Q: What does PBEsol give for SnIn6 (C2/m) (+1.5% biaxial strain in the (001) plane)?
A: The longest Sn bond length in the first coordination shell is 3.442 Å.

Task: estimate the LDA result for a sheet of SbVS4 (on the lattice of SbVSe4).
Answer: vacuum work function 5.97 eV

Q: What does PBE give for Hf2Ag (I4/mmm)?
A: The V/N is 20.8 Å^3/atom.

Task: estimate the MACE-MPA-0+D3(BJ) (machine-learned potential) result for AlYLa2O6 (P3m1).
Answer: lowest optical-branch frequency at the BZ center (negative for an imaginary mode) -223.2 cm^-1

Task: estimate the RPBE result for zinc-blende GaAs (-1.5% biaxial strain in the (001) plane) (remark: doubtful: the gap is so narrow that the bands may be crossed or inverted).
Answer: calculated bandgap energy 0.12 eV
When unstrained GaAs (zincblende, F-43m) is measured, the band gap is 1.42 eV (300 K, spectroscopic ellipsometry).

Task: estimate the PBE result for Si7C (P-43m) (+1% uniaxial strain along [001]).
Answer: D_calc 2.451 g/cm³, mean nearest-neighbour distance 2.145 Å, minimum first-shell distance around Si 2.027 Å, longest Si bond length in the first coordination shell 2.343 Å and mean lateral strain ε_lat -0.271 %

Q: What does SCAN give for ordered Ga0.5Al0.5P0.75As0.25 (Amm2) (+1.8% shear strain between [001] and [010])?
A: The harmonic average of the effective mass of holes over crystal directions is 0.265 mₑ, the elastic strain energy is 1.415 meV atom⁻¹ and the shearing stress is 1.192 GPa.

Task: estimate the HSE06 result for TiSrO2Se (Pmm2) (at 2.5 GPa).
Answer: calculated bandgap energy 2.27 eV

Q: What does PBE give for Ni6CoMn (Pmm2) (+4.5% uniaxial strain along [001])?
A: The lattice parameter a is 4.035 Å, the cell length b is 4.947 Å, the unit-cell edge length c is 4.559 Å, the D_calc is 8.502 g/cm³, the mean nearest-neighbour distance is 2.451 Å and the minimum first-shell distance around Ni is 2.413 Å.

Task: estimate the PET-OMAD-S (machine-learned potential) result for In7P5As2 (C2) (C2 order with 48% unlike pairs).
Answer: lowest optical-branch frequency at the BZ center (negative for an imaginary mode) 59.37 cm^-1

Task: estimate the HSE06@PBE result for ordered In0.5Ga0.5N (P3m1).
Answer: calculated lowest direct bandgap 1.092 eV
Experiment gives In0.5Ga0.5N (alloy, wurtzite, P63mc) a band gap of 1.75 eV (film, 295 K, optical absorption).

Q: What does vdW-DF-C09 give for cubic RuSrO3 (Pm-3m)?
A: The density of states N(E) averaged over approximately EF ± 0.2 eV is 0.651 states/eV per atom, the spin polarization ratio near the Fermi energy is 12.75 % and the largest on-site spin moment is 0.883 Bohr magnetons.
In the lab, RuSrO3 (Pnma) shows an ordered moment of 1.4 μB (for Ru, neutron powder diffraction).

Q: What does MACE-MPA-0 (machine-learned potential) give for MoZrN2 (P-3m1)?
A: The V/N is 11.4 Å^3/atom.

Q: What does PBEsol give for Ga2S2Te (I41md) (at 2 GPa)?
A: The lowest optical-branch frequency at the BZ center (negative for an imaginary mode) is 51.73 cm^-1.

Q: What does CHGNet 0.3.0 (machine-learned potential) give for a sheet of Mo2SSe3 (+1.5% biaxial strain in its plane) (remark: without LO-TO splitting)?
A: The highest optical phonon frequency at Γ is 342 cm^-1.

Task: estimate the PBE result for ZnK6Te4 (P63mc) (-2% biaxial strain in the (0001) plane).
Answer: strain perpendicular to the (0001) plane 2.085 %

Q: What does PBEsol give for HgCd2SeTe2 (P3m1) (+1.5% biaxial strain in the (0001) plane) (remark: doubtful: the gap is so narrow that the bands may be crossed or inverted)?
A: The calculated bandgap energy is 0.07 eV.

Q: What does MACE-MPA-0 (machine-learned potential) give for CuScOS (Pmm2)?
A: The modulus of rigidity (Hill average) is 46.48 GPa, the isotropic Young's modulus in the Voigt–Reuss–Hill (VRH) scheme is 119.5 GPa, the Voigt-Reuss-Hill Poisson ratio ν_VRH is 0.286, the polycrystalline longitudinal sound velocity is 5.929 km s⁻¹, the polycrystalline transverse sound velocity is 3.247 km s⁻¹ and the elastic Debye temperature θD is 439.6 K.

Task: estimate the r²SCAN result for CrInZn3O6 (R3m).
Answer: net magnetization 0.27 μ_B/atom

Q: What does PBE give for Al3As2P (P3m1)?
A: The V/N is 22.6 Å^3/atom.

Q: What does PBE+D3(BJ) give for Ti3LiS6 (P-3m1)?
A: The density of states N(E) averaged over approximately EF ± 0.2 eV is 0.360 states/eV per atom, the modulus of rigidity (Hill average) is 39.75 GPa, the isotropic Young's modulus in the Voigt–Reuss–Hill (VRH) scheme is 95.60 GPa, the elastic modulus C11 is 156.5 GPa, the elastic modulus C12 is 32.57 GPa and the elastic modulus C13 is 15.00 GPa.

Task: estimate the HSE06@PBE result for Cd2HgZnS4 (P3m1).
Answer: calculated lowest direct bandgap 1.633 eV

Task: estimate the PBEsol result for anatase HfO2 (I41/amd) (+1% biaxial strain in the (001) plane).
Answer: elastic strain energy 2.445 meV atom⁻¹ and ⟨σ∥⟩ (tension positive) 2.995 GPa

Q: What does WC give for ordered CdSe0.5Te0.5 (F-43m) (remark: doubtful: the gap is so narrow that the bands may be crossed or inverted)?
A: The calculated bandgap energy is 0.13 eV.

Task: estimate the PBEsol result for AgKTe (P4/nmm).
Answer: lattice parameter a 4.720 Å, unit-cell edge length c 7.880 Å, D_calc 5.195 g/cm³, mean nearest-neighbour distance 3.080 Å, minimum first-shell distance around Te 2.887 Å and longest Te bond length in the first coordination shell 2.887 Å

Task: estimate the GFN1-xTB (tight binding) result for MoSSe (P-6m2) (+2% biaxial strain in the (0001) plane) (remark: doubtful: it relaxed to a cell whose proportions differ from the given one's by over 8%).
Answer: CBM effective mass 0.80 mₑ

Q: What does GFN1-xTB (tight binding) give for ordered InP0.375As0.625 (Pm) (Pm order with 54% unlike pairs)?
A: The V/N is 27.5 Å^3/atom.

Task: estimate the LDA result for marcasite-type OsP2 (+1% uniaxial strain along [100]).
Answer: calculated bandgap energy 0.72 eV
When unstrained OsP2 (Pnnm) is measured, the band gap is 1.2 eV (powder, 300 K, optical reflectance).

Q: What does PBEsol give for Pb2HfNbO6 (Pmm2)?
A: The V/N is 13.7 Å^3/atom.

Q: What does PBE give for ordered Cd0.5Zn0.5Te (P3m1) (-0.8% uniaxial strain along [1-100])?
A: The harmonic average of the effective mass of holes over crystal directions is 0.207 mₑ.

Q: What does PBE give for Si3C (R3m) (at 5 GPa)?
A: The density of states N(E) averaged over approximately EF ± 0.2 eV is 0.226 states/eV per atom and the mean carrier speed at the Fermi energy is 8.306 10⁵ m/s.

Q: What does LDA give for AgAlTe2 (P-421m) (remark: without LO-TO splitting)?
A: The highest optical phonon frequency at Γ is 273 cm^-1.